* rhombohedral NaNCO (#160), (0001) in-plane biaxial strain of +2.4%, no out-of-plane cell relaxation: SevenNet-0 (machine-learned potential) energy relative to the unstrained cell 2.531 meV/atom, mean in-plane stress, positive in tension 1.042 GPa
* tetragonal Rh3Ir5 (#119): PET-OMat-S (machine-learned potential) energy of formation -0.02 eV per atom
* monoclinic TiZr2S5Se (#8): r²SCAN+D3(BJ) (remark: doubtful) mean electron mass 0.68 electron masses
* monoclinic CoNiAgSb4 (#12), (010) in-plane biaxial strain of +1%: r²SCAN lattice constant a 18.90 Å, lattice constant b 4.175 Å, lattice constant c 7.420 Å, density 8.151 g/cm³, mean distance to the nearest neighbour 2.641 Å, shortest distance from Co to its first shell of neighbours 2.571 Å
* ZnCN2 (P63/mmc): DD-PBE0 computed band gap 3.43 eV [experimental value: ZnCN2 (I-42d): band gap 4.32 eV (indirect gap)]
* Fe4PtPd (F-43m), -1% uniaxial strain along [001]: r²SCAN+rVV10 net moment 1.98 μB per atom
* tetragonal ordered Sr0.2Ca0.8Ag (#123): r²SCAN density of states within about 0.2 eV of the Fermi level 0.680 states/eV per atom
* orthorhombic-I ZrO2, (001) in-plane biaxial strain of +0.8%: r²SCAN longest distance from O to its first shell of neighbours 2.240 Å, strain normal to the (001) plane -0.552 %
* zinc-blende MnTe, (111) in-plane biaxial strain of -0.75%: GGA-PBEsol volume 30.2 Å³ per atom [experimental value: unstrained MnTe (P63/mmc): volume 25.25 Å³/atom (diffraction)]
* tetragonal La2Pt2CuAuZn4 (#115): PET-OMAD-S (machine-learned potential) (remark: doubtful: it relaxed to a cell whose proportions differ from the given one's by over 8%) volume 18.8 Å³ per atom
* rhombohedral ordered In0.6Al0.4P (#166): MACE-MPA-0 (machine-learned potential) energy of formation -0.13 eV per atom
* hexagonal Li3N (#191): HSE computed band gap 2.00 eV [experimental value: band gap 2.2 eV (300 K)]
* monoclinic LuNbSe4 (#15): HSE computed band gap 0.32 eV
* rhombohedral Hf5C4O (#166): r²SCAN+D3(BJ) density of states within about 0.2 eV of the Fermi level 0.263 states/eV per atom
* monoclinic Cs2RbTl3I6 (#12), (001) in-plane biaxial strain of -3.6%: optB88-vdW computed band gap 3.13 eV
* triclinic Ni2Pd2Au3In2 (#2), P-1 ordering, 43% unlike pairs: r²SCAN+rVV10 (remark: doubtful: it includes the strain energy of another functional's geometry) energy of formation -0.22 eV per atom